beryllium carbonate in Ama2
functional: r²SCAN
formation enthalpy: -2.05 eV/atom
experimental value: BeCO3 (phase not stated): formation enthalpy -245 kcal/mol (298.15 K)

BeZrN2 in P6_3/mmc
functional: r²SCAN
formation enthalpy: -1.38 eV/atom

LiSrAs in Pnma
functional: r²SCAN+rVV10
density: 4.10 g/cm^3
energy relative to competing phases: -68 meV/atom
cohesive energy of the solid: 3.43 eV/atom

Cs2K2CdP2 in R-3m
functional: HSE
calculated minimum direct band gap: 1.62 eV

Ti2RhH2 in I4/mmm
functional: r²SCAN
remark: the magnetic order is undecided
largest local moment: 0.16 μ_B
Js: 0.15 T
absolute spin polarisation at the Fermi level: 24 %
energetic preference for ferromagnetism over the lowest-lying alternative ordering: 3 meV per magnetic atom

RbBiCl3F in Pmma
functional: r²SCAN+rVV10
net spin moment: 0.00 μB/atom

LuMgPdPt in F-43m
functional: r²SCAN, from the optical spectrum
intraband plasma frequency: 6.46 eV

manganese disulfide in Pnnm
functional: r²SCAN
formation enthalpy: -0.69 eV/atom
experimental value: MnS2 (Pa-3): formation enthalpy -210 kJ/mol (298 K, thermochemical tables)

DyRhBi in P-62m
functional: r²SCAN
remark: 4f moments left out
net spin moment: 0.00 μB/atom

Hf5Se2S13 in P2_1/m
functional: HSE06+D3
calculated minimum direct band gap: 1.73 eV
density: 6.12 g/cm^3
energy relative to competing phases: 2 meV/atom

Li12BaSn in Fm-3c
functional: r²SCAN
flat-surface absorptance averaged over the solar spectrum: 28 %
plasmonic quality factor −ε1/ε2 at 555 nm: 1.99
555 nm reflectivity: 72 %
light transmittance τv of a layer of thickness 10 nm under daylight illumination: 67 %
reflectance difference between polarizations at 555 nm: 0 points
second-highest principal plasma energy divided by the highest: 1

Na2ReNCl4 in Imm2
functional: HSE
calculated minimum direct band gap: 2.26 eV

thallium tetrachloroaurate in I4_1/a
functional: r²SCAN, of the electrons alone, at long wavelengths
optical anisotropy Δn: 0.505
n: 2.155

In3AsSe2I2 in Imm2
functional: r²SCAN+rVV10
average electron effective mass: 0.20 m_e

TiTc3 in Fm-3m
functional: GGA-PBEsol
logarithmic average phonon frequency ω_log: 16.8 meV
clean-limit London penetration depth: 60 nm
intrinsic coherence length ξ0: 22 nm
spread of SC gap Δ(k) over the FS: 55 %
λ × mean-squared phonon energy: 341 meV²

1T-HfS2 in P-3m1
functional: r²SCAN+rVV10
remark: without LO-TO splitting
highest-frequency Γ mode without LO–TO splitting: 335 cm-1
experimental value: highest zone-centre phonon 336 cm⁻¹ (single crystal, Raman scattering)